According to DFT (PBEsol), Sr3AlN3 (P6_3/m) has an average volume per atom of 18.7 Å³/atom.

At the r2SCAN meta-GGA level, a Zn dopant on an In site in a sheet of InGaSe2 (1 of 9 replaced) (remark: doubtful) shows a conduction band minimum below the vacuum level of 5.95 eV.

According to PBE+D3, a neutral Ga vacancy (next to 2 As and 2 P) in In2Ga3P2As3 (Cm) (30-atom cell, from the pure elements) (remark: doubtful: it includes the strain energy of another functional's geometry) has an E_form of 3.34 eV.

According to SevenNet-0 (machine-learned potential), Hf2ZrTi3NiAl2 (Pm) has an average volume per atom of 18.2 Å³/atom.

According to DFT (PBE), a (11-20)-oriented MgZnSe2 surface (P3m1) (slab thickness = 8.2 Å) has a VBM depth below vacuum of 6.03 eV.

At the PET-OMat-S (machine-learned potential) level, a (0001)-oriented C40 TaGe2 surface (slab thickness = 9.0 Å) shows an E_surf of 1.50 J/m2.

According to rev-vdW-DF2, C substituting for B in GaBS2 (P-6m2) (under -1.2% of biaxial strain in the (0001) plane (on the ordered crystal's own axes), 25% C) has a theoretical HOMO-LUMO gap of 0.000 eV.

At the DFT (PBE) level, Mg10Al3In (Cm) shows a formation energy from the elements of -0.01 eV atom⁻¹.

At the rev-vdW-DF2 level, a neutral Te antisite on the Ge site (next to 6 Te) in SnGe2SeTe2 (P3m1) (24-atom supercell) shows an average nearest-neighbor outward relaxation at the defect site of 0.122 Å and a maximum displacement of a host atom from its unrelaxed position of 0.205 Å.

At the DFT (PBEsol) level, a neutral In vacancy defect (next to 4 P) in In5P4Sb (I-4) (30-site supercell, all Δμ = 0 relative to the elemental phases) shows an E_form of 4.05 eV.

According to DFT (PBE), ZnPb (Pm-3m) has a formation energy from the elements of 0.17 eV atom⁻¹.

According to DFT (PBE), a Mn dopant on a Zr site in ZrTa4C5 (R-3m) (1 of 4 replaced) has a ΔE_sub of 3.56 eV.

At the r2SCAN+rVV10 level, GeSb2Se4 (R3m) shows a theoretical minimum direct energy gap of 0.479 eV.

According to r2SCAN meta-GGA, the (11-20) surface of Ga5PAs4 (R3m) (8.1 Å film) has a conduction band minimum below the vacuum level of 3.92 eV.

At the MACE-MPA-0 (machine-learned potential) level, a (11-20)-oriented CoCu3 surface (R-3m) (slab thickness = 3.7 Å) shows an E_surf of 1.76 J/m2.

According to DFT (PBEsol), Li3Mg (Fm-3m) has an average volume per atom of 20.1 Å³/atom.

According to PBEsol+D3(BJ), the (11-20) surface of AlBN2 (R3m) (4.3 Å film) has a VBM depth below vacuum of 4.82 eV.

At the PBE+D3(BJ) level, a neutral Li interstitial in WMoSe2Te2 (P3m1) (24-atom cell) shows a theoretical maximum gap around the Fermi energy of 0.498 eV and a theoretical HOMO-LUMO gap of 0.000 eV.

According to MACE-MPA-0 (machine-learned potential), HfZrTi2O8 (I-4) has an average volume per atom of 11.0 Å³/atom.

According to SevenNet-0+D3(BJ) (machine-learned potential), SrCaPbSnO6 (Cm) has a formation energy from the elements of -2.10 eV atom⁻¹.

At the DFT (PBE) level, a (010)-oriented InGa2Sb3 surface (Imm2) (slab thickness = 13.5 Å) shows a conduction band minimum below the vacuum level of 4.02 eV.

At the optB88-vdW level, a Br dopant on a S site (next to 2 Mo and 1 Sn) in SnMoS4 (Pmmn) (1 of 16 replaced) shows a mean density of states in a window of roughly ±0.4 eV centred on EF of 0.312 states/eV per atom.

As measured, bulk AgGaS2 (I-42d) has a band gap of 2.7 eV (300 K, thermal gap). At the DFT (PBEsol) level, a (110)-oriented chalcopyrite AgGaS2 surface (I-42d) (slab thickness = 6.0 Å) shows a theoretical energy band gap of 1.72 eV.

At the DFT-LDA level, a (100)-oriented tetragonal HfO2 surface (slab thickness = 8.8 Å) shows a VBM depth below vacuum of 5.38 eV.

At the DFT (PBE) level, the (100) surface of Sr2HfTiO6 (I4/m) (5.7 Å film) shows a mean nearest-neighbour distance of 2.026 Å, a separation of the film's two opposite outermost atomic planes of 4.790 Å and a shortest interatomic distance d_min of 1.776 Å.

According to PW91, a (010) film of CoFe (about 10 Å thick ({110} on the underlying cubic axes)) has a mean density of states in a window of roughly ±0.2 eV centred on EF of 0.908 states/eV per atom, a spin polarisation near the Fermi level of -62.79 % and a largest local magnetic moment (spin contribution) of 2.804 μB.

At the DFT (PBE) level, a neutral O interstitial in Cu (Fm-3m) (27-site supercell, all Δμ = 0 relative to the elemental phases) (remark: doubtful) shows an E_form of 0.34 eV.

According to rev-vdW-DF2, an I dopant on a Se site (next to 3 Mo) in TiMoSe4 (P-6m2) (1 of 16 replaced) (remark: doubtful: it includes the strain energy of another functional's geometry) has a ΔE_sub of 0.77 eV.

According to r2SCAN+rVV10, a (001)-oriented V2Cl surface (C222) (slab thickness = 5.7 Å) has an electron work function of 4.70 eV.

According to DFT (PBEsol), a (110)-oriented rock-salt ScN surface (slab thickness = 12.8 Å) (remark: doubtful: it includes the strain energy of another functional's geometry) has an E_surf of 2.85 J/m2.

At the r2SCAN+D3(BJ)-ATM level, a (311)-oriented cubic SrF2 surface (slab thickness = 8.8 Å) shows a conduction band minimum below the vacuum level of 0.96 eV.

As measured, MgZnO2 (alloy, P63mc) has a band gap of 4.5 eV (film). At the PBE0@PBE level, a (11-20)-oriented MgZnO2 surface (R-3m) (slab thickness = 9.0 Å) shows a theoretical minimum direct energy gap of 3.601 eV.